Simulation summary

1. beta-Y2Si2O7 in C2/m: r2SCAN+rVV10 shear modulus G 61 GPa, modulus of elasticity 162 GPa [measured: shear modulus 65 GPa, Young's modulus 188 GPa (beta (type C), ceramic, 300 K, nanoindentation)]
2. monoclinic ZnSnSbP in Cc, monoclinic: r2SCAN+rVV10 shear modulus G 34 GPa, modulus of elasticity 87 GPa
3. monoclinic intermetallic Ni₃Sn₄ in C2/m, monoclinic: PBEsol shear modulus G 55 GPa, modulus of elasticity 143 GPa [measured: shear modulus 45 GPa, Young's modulus 133.3 GPa (monoclinic)]
4. monoclinic K₃HP₂O₆F₂ in Cc, monoclinic: r2SCAN shear modulus G 17 GPa, modulus of elasticity 44 GPa
5. alpha-TiAu: r2SCAN shear modulus G 69 GPa, modulus of elasticity 180 GPa
6. tetragonal intermetallic Fe₂Al₃ in I4/mmm, tetragonal: r2SCAN shear modulus G 101 GPa, modulus of elasticity 239 GPa
7. α-vanadyl sulfate in P4/n, tetragonal: r2SCAN+U+rVV10 shear modulus G 57 GPa, modulus of elasticity 131 GPa
8. rhombohedral Ba₂MnB₆O₁₂ in R3̄, rhombohedral: r2SCAN+U shear modulus G 30 GPa, modulus of elasticity 77 GPa
9. zirconium tin carbide MAX phase in P6₃/mmc, hexagonal: r2SCAN shear modulus G 87 GPa, modulus of elasticity 215 GPa [measured: Young's modulus 178 GPa]
10. hexagonal nickel tantalum sulfide NiTa₃S₆ in P6₃22, hexagonal: r2SCAN shear modulus G 67 GPa, modulus of elasticity 162 GPa
11. orthorhombic intermetallic SrAg₁₀Al₂ in Immm, orthorhombic: r2SCAN shear modulus G 21 GPa, modulus of elasticity 57 GPa
12. CsFeF3 in C2/c: r2SCAN+U shear modulus G 22 GPa, modulus of elasticity 59 GPa
13. orthorhombic Sc₇Ge₂Te₂ in Imm2, orthorhombic: PBEsol shear modulus G 42 GPa, modulus of elasticity 108 GPa
14. rhombohedral ordered MgTe₀.₂₅Se₀.₇₅ in R3m, rhombohedral: r2SCAN+rVV10 shear modulus G 16 GPa, modulus of elasticity 43 GPa
15. Pd2Si in P-62m: r2SCAN shear modulus G 54 GPa, modulus of elasticity 147 GPa
16. chalcopyrite CuAlS2 in I-42d: r2SCAN+rVV10 shear modulus G 38 GPa, modulus of elasticity 100 GPa
17. SrCu3Ru4O12 in Im-3: r2SCAN shear modulus G 101 GPa, modulus of elasticity 266 GPa
18. monoclinic silver zinc indium telluride AgZnInTe₃ in Cm, monoclinic: r2SCAN shear modulus G 17 GPa, modulus of elasticity 45 GPa
19. antiperovskite Ni₃CdN: r2SCAN shear modulus G 74 GPa, modulus of elasticity 198 GPa
20. CuAlCr4S8 in F-43m: r2SCAN shear modulus G 48 GPa, modulus of elasticity 123 GPa
21. MgRhSb in F-43m: PBEsol shear modulus G 37 GPa, modulus of elasticity 99 GPa
22. hexagonal ordered Mn₅Ge₁.₅Si₁.₅ in P6̄2m, hexagonal: r2SCAN shear modulus G 76 GPa, modulus of elasticity 192 GPa
23. monoclinic Ag₅Hg₄P₈Cl₅ in C2/m, monoclinic: r2SCAN shear modulus G 21 GPa, modulus of elasticity 57 GPa
24. cubic cesium potassium mercury fluoride Cs₄KHg₃F₁₂ in Im3̄m, cubic: r2SCAN shear modulus G 15 GPa, modulus of elasticity 40 GPa